trigonal PbSnMoO6 [P312, no. 149] by HSE06@PBE -> computed energy gap 2.0 eV
monoclinic CaMgZnN2 [P2/c, no. 13], on the lattice of SrMgZnN2 by PBE0 -> computed energy gap 2.6 eV; vs expt.: unstrained CaMgZnN2 (alloy, P-3m1): band gap = 2.45 eV (300 K, band-to-band photoluminescence peak)
zinc blende magnesium telluride by revPBE+D3(BJ) -> computed energy gap 2.7 eV; vs expt.: band gap = 3.67 eV (2 K)
Ga2NP [P-6m2] by HSE03 -> computed energy gap 0.0 eV
tetragonal ordered Hf0.5Ti0.5S2 [P-4m2, no. 115], at 8 GPa by mBJ -> computed energy gap 0.9 eV
HfZrO4 [R-3m] by PW91 -> computed energy gap 3.4 eV
cubic ordered GaP0.5As0.5 [F-43m, no. 216] by LDA -> computed energy gap 0.9 eV; vs expt.: GaP0.5As0.5 (alloy, F-43m): band gap = 2.0 eV (300 K)
InY2AlN4 [P-4m2], +1% uniaxial strain along [100] by GW (G₀W₀@PBE) -> computed energy gap 0.7 eV